DFT results

crystal  space group  theory  result  expt.
tetragonal CoNiBe2 intermetallic  P4/mmm, No. 123  r²SCAN  formation enthalpy -0.35 eV/atom  -
LiCu2VS4  P-42m  r²SCAN  theoretical density 3.05 g/cc; formation energy with respect to competing phases -5 meV/atom; cohesive energy 4.14 eV/atom  -
cubic Li12BaGe4 (lithium barium germanide)  Im-3, No. 204  r²SCAN  theoretical density 1.92 g/cc; formation energy with respect to competing phases 271 meV/atom; cohesive energy 2.27 eV/atom; N(E_F) 0.58 per eV per atom  -
C40 TaSi2  -  r²SCAN+rVV10  mean atomic volume 14.3 Å3/atom  volume 14.47 Å³/atom (diffraction)
cubic LiMg intermetallic  Fd-3m, No. 227  r²SCAN  mean atomic volume 21.2 Å3/atom  -
shandite-type Tl2Pd3S2  -  PBEsol, quasi-harmonic to first order  direction-averaged linear CTE at 300 K from PBEsol 19.0 ppm/°C; mode-averaged Grüneisen parameter at 300 K calculated with the PBEsol functional 1.87  -
tetragonal CsAlSi (cesium aluminum silicide)  P4/nmm, No. 129  r²SCAN  calculated bandgap 0.00 eV  -
triclinic TaTe4I  P-1, No. 2  r²SCAN+D4  calculated bandgap 0.46 eV  -
monoclinic SiSe  C2/m, No. 12  r²SCAN+rVV10  formation enthalpy -0.28 eV/atom  -
InTe  Cmc21  r²SCAN, averaged at 300 K  average effective mass of holes 0.57 m_e  InTe (tetragonal, I4/mcm): hole mass 0.26 m_e
cubic ordered Ba0.25Sr0.75  Pm-3m, No. 221  PBEsol, Reuss's bound at 300 K  bulk modulus in the Reuss approximation at 300 K calculated with the PBEsol functional 10.9 GPa  -
orthorhombic ZnThN2 (zinc thorium nitride)  Cmc21, No. 36  r²SCAN+rVV10  static dielectric constant ε_0 18.5  -